DFT results

Measurements on CuGaTe2 (I-42d) find a band gap of 1.23 eV (chalcopyrite). At the HSE06 level, chalcopyrite CuGaTe2 (I-42d) shows a calculated least direct gap of 1.39 eV.
Experiment gives BiCuOS (P4/nmm) a band gap of 1.1 eV (tetragonal ZrCuSiAs type, powder, 300 K, UV-Vis diffuse reflectance) and a band gap of 1.07 eV (powder, infrared diffuse reflectance). At the HSE06 level, bismuth copper oxysulfide (BiCuOS) (P4/nmm, tetragonal) shows a calculated least direct gap of 1.58 eV, a calculated band gap with spin-orbit coupling of 1.00 eV, a density of 8.31 g/cm³ and an energy above competing phases of -37 meV/atom.
According to HSE06, SrCrMoS₄ (Pm, monoclinic) has a calculated least direct gap of 1.73 eV.
According to HSE06, CsBa₂Br₄Cl (I4/mcm, tetragonal) has a calculated least direct gap of 5.57 eV.